Simulation summary

Crystal & Space group & Case & Theory & Result & lab value \\
\hline
gadolinium orthoferrite (GdFeO3) & - & - & optB88-vdW & calculated band gap 0.54 eV & band gap 2.21 eV (powder, UV-vis absorption) \\
body-centered cubic V & - & - & rev-vdW-DF2 & volume 13.2 Å³ per atom & volume 13.86 Å³/atom (diffraction) \\
rock-salt GdAs & - & - & optB88-vdW & volume 25.5 Å³ per atom & volume 25.08 Å³/atom (diffraction) \\
rock-salt AgBr & Fm-3m & on the r2SCAN structure & HSE06 with spin-orbit coupling & calculated band gap 1.92 eV & band gap 2.68 eV \\
P2Se5 & P21/c & r2SCAN+rVV10 optimized structure & HISS & calculated least direct gap 2.35 eV & - \\
Na3Sn2ClF6 & R-3c & - & HSEsol & calculated band gap 4.13 eV & optical gap 3.88 eV (UV-vis-NIR diffuse reflectance edge) \\
orthorhombic CaCl2 & Pnnm & - & DFT-HSE06 & lattice constant a 6.416 Å; lattice constant b 6.443 Å; lattice constant c 4.189 Å & a = 6.261, b = 6.429, c = 4.167 Å (298 K, X-ray powder diffraction, on the paper's own axes) \\
orthorhombic YFeO3 & Pnma & structure from r2SCAN with a Hubbard U correction & PBEsol-1/2 & calculated band gap 1.67 eV & band gap 2.6 eV \\